First-principles data

compound	symmetry	method	mean atomic volume [Å^3/atom]	measured
Sr₂AlNbO₆	Fm-3m, #225	HSE06	11.7	-
AsTeSe₂	P1, #1	vdW-DF-cx	28.3	-
K₇NaCa₈Bi₈Cl₄₈	P-3, #147	HSEsol	31.6	-
Zr₈SnGe₇O₃₂	I-4, #82	HSE06	10.5	-
ordered Hf₀.₅Zr₀.₅O₂	P-1, #2	r²SCAN	11.7	-
BaMgTe₂O₇	Ama2, #40	HSE06+D3	13.7	volume 14.04 Å³/atom (296 K, diffraction)
Pt₂ZnAl	P4/mmm, #123	r²SCAN	14.2	-
ordered Hf₀.₇₅Zr₀.₂₅	P-6m2, #187	r²SCAN	22.6	-